First-principles data

Compound & Space group & System & experiment & Functional & Remark & Result \\
\hline
kyanite (Al2SiO5) & P-1, triclinic & uniaxial strain ε = +3% along [010] & unstrained Al2SiO5 (kyanite, P-1): band gap = 9.4 eV (300 K, normal-incidence specular reflectance) & mBJ & - & calculated band gap 7.5 eV \\
monoclinic Ba2BiSbO2Te3 & Cm, monoclinic & - & - & r2SCAN & - & average volume per atom 30 Å³/atom \\
orthorhombic Ge2C & C2221, orthorhombic & - & - & r2SCAN & - & average volume per atom 14 Å³/atom \\
monoclinic GeSi13 & Cm, monoclinic & under 0.5 GPa & - & PBEsol & - & hole effective mass (harmonic mean over directions) 0.211 m_0 \\
trigonal Ti3S3Se2Te & P3m1, trigonal & - & - & rev-vdW-DF2 & - & D(E) averaged from about 0.2 eV below to about 0.2 eV above E_F 0.355 states/eV per atom \\
Fe7Al & I4/mmm & - & - & MEAM (force field) & - & B_0 160 GPa \\
monoclinic La2Mo2C3 (lanthanum molybdenum carbide) & C2/m, monoclinic & - & - & GAM & - & D(E) averaged from about 0.2 eV below to about 0.2 eV above E_F 0.502 states/eV per atom \\
FeCo2Ni9 & P4/mmm & at 4 GPa & - & optPBE-vdW & - & D(E) averaged from about 0.4 eV below to about 0.4 eV above E_F 1.283 states/eV per atom; spin polarization P close to the Fermi level -70.58 %; maximum local spin moment 2.785 Bohr magnetons \\
MnFe2Si3 & Cmmm & - & - & PET-OMat-S (machine-learned potential) & - & frequency of the lowest Γ-point optical mode (negative values denote imaginary frequencies) 177.8 cm-1 \\
cubic Ti-Fe-Ga compound Ti2FeGa & F-43m, cubic & lattice fixed to that of Mn2FeGa & - & BLYP & - & magnetic moment per atom 0.0 μ_B/atom \\
cubic Pt-Cu compound PtCu3 & Pm-3m, cubic & uniaxial strain ε = +1.5% along [110] & - & PBEsol & - & average volume per atom 12 Å³/atom \\
hexagonal Mo2Ga2C (molybdenum gallium carbide) & P63/mmc, hexagonal & uniaxial strain ε = +0.8% along [0001] & - & r2SCAN & - & D(E) averaged from about 0.2 eV below to about 0.2 eV above E_F 0.385 states/eV per atom; strain-induced change in total energy 1.008 meV atom⁻¹; axial stress under uniaxial loading (tensile positive) 2.312 GPa \\
α-Ga2O3 & R-3c & +2.4% biaxial strain in the (10-10) plane & unstrained Ga2O3 (C2/m): volume = 10.44 Å³/atom (273 K, diffraction) & r2SCAN & - & average volume per atom 10 Å³/atom \\
tetragonal Y-Au-Li compound YAu4Li2 & I4/mmm, tetragonal & - & - & PBEsol & - & R(589 nm) 56.08 %; refractive index at 589 nm 2.445; imaginary refractive index (589 nm) 3.225; refractive index at 193 nm 0.936; imaginary refractive index (193 nm) 1.752 \\
SrO & P63/mmc & - & SrO (phase not stated): Poisson's ratio = 0.208 (160 K, Hill average of single-crystal elastic constants); SrO (rock salt, Fm-3m): longitudinal speed of sound = 5.817 km/s (single crystal, 298 K, Hill average from single-crystal constants, ultrasonic pulse) & optB88-vdW & doubtful & Poisson's ratio (Hill) 0.357; polycrystalline longitudinal sound velocity 5.039 km/s \\
tetragonal Ag2CuAlS4 (silver copper aluminum sulfide) & I-4, tetragonal & - & - & r2SCAN & - & D(E) averaged from about 0.2 eV below to about 0.2 eV above E_F 0.796 states/eV per atom \\